First-principles data

1. Sr2Pd4As3Pb (P-4m2), -1.5% biaxial strain in the (110) plane: r²SCAN unit-cell parameter a 4.471 Å, unit-cell parameter c 10.49 Å, density ρ 8.187 g cm⁻³, average distance from each atom to its closest neighbor 2.701 Å, shortest Pd–neighbor distance in the first coordination shell 2.443 Å, maximum first-shell Pd–neighbour separation r_max 2.713 Å
2. Pb2SiO4 (Pnma): GGA-PBEsol V/N 15 Å3/atom; vs measured: Pb2SiO4 (C2): volume = 16.01 Å³/atom (diffraction)
3. Ti6AlGaN2 (Amm2), on the lattice of Zr6AlGaN2: LDA density of states within about 0.2 eV of the Fermi energy 0.814 states/eV per atom
4. CsNaPdSi2 (P-6m2): HSE12 computed energy band gap 1.0 eV